1. Rb2CuVCl6 [P-3m1]: PBEsol volume 24.2 Å³/atom
2. ordered PbSn3Se3.5S0.5 [Cm]: PBEsol volume 25.8 Å³/atom
3. Mg3Al2O6 [R3m]: PBEsol (remark: without LO-TO splitting) top optical phonon 738 cm-1
4. ZrW2NbC4 [C2/m]: r2SCAN density 11.12 g/cm³, mean distance to the nearest neighbour 2.179 Å, lattice constant a 10.43 Å, lattice constant b 3.149 Å, lattice constant c 5.528 Å, β of the conventional cell 99.48 °
5. Co2FeNi3 [P4/mmm]: HSE06 calculated band gap 0.00 eV
6. ordered Mg0.5Cd0.5CoNiIn [P-4m2]: r2SCAN (remark: doubtful) orbital moment of the most magnetic element 0.075 μB
7. KMg2F5 [Immm], with the lattice vectors of KCd2F5: r2SCAN (remark: doubtful) hole mass (harmonic mean over directions) 3.324 m_e
8. Ni2InBi3 [Amm2]: r2SCAN volume 23.1 Å³/atom
9. diplatinum silicide (Pt2Si) [I4/mmm]: r2SCAN-L volume 15.8 Å³/atom; vs experiment: volume 15.49 Å³/atom (diffraction)
10. Zn8Sn [I4/mmm], with the lattice vectors of Cu8Sn: PET-OMat-S (machine-learned potential) shear modulus (Hill average) 23.19 GPa, Young's modulus (Hill average) 66.82 GPa, elastic constant C11 222.3 GPa, elastic constant C12 203.9 GPa, elastic constant C13 141.1 GPa, elastic constant C33 273.6 GPa
11. Ru3NiGa4 [R-3m]: r2SCAN volume 13.2 Å³/atom
12. L12-ordered Fe3Pt, [110] axis strained uniaxially by +3%: r2SCAN mean Fermi velocity 4.271 10⁵ m/s, spin polarisation near the Fermi level -62.09 %, largest spin moment on one atom 3.073 μB, uniaxial stress, positive in tension -3.618 GPa; vs experiment: unstrained Fe3Pt (Pm-3m): ordered moment 2.7 μB (for Fe)
13. Nb2AlC MAX phase [P6_3/mmc], [11-20] axis strained uniaxially by +3.6%: r2SCAN mean transverse strain -0.953 %
14. BiTlF6 [Fm-3m], +2.4% uniaxial deformation along [001], cell otherwise fixed: GLLB-SC calculated band gap 3.64 eV
15. PbCd4Se5 [Imm2], [001] axis strained uniaxially by -3%: HSE06 longest distance from Se to its first shell of neighbours 2.988 Å, mean transverse strain 1.278 %
16. L12 Ni3In, sheared by +1.8% between the [110] and [001] axes: r2SCAN density of states within about 0.2 eV of the Fermi level 0.690 states/eV per atom, mean Fermi velocity 2.969 10⁵ m/s, spin polarisation near the Fermi level -64.11 %, largest spin moment on one atom 0.355 μB, energy relative to the unstrained cell 1.446 meV/atom, shear stress 2.013 GPa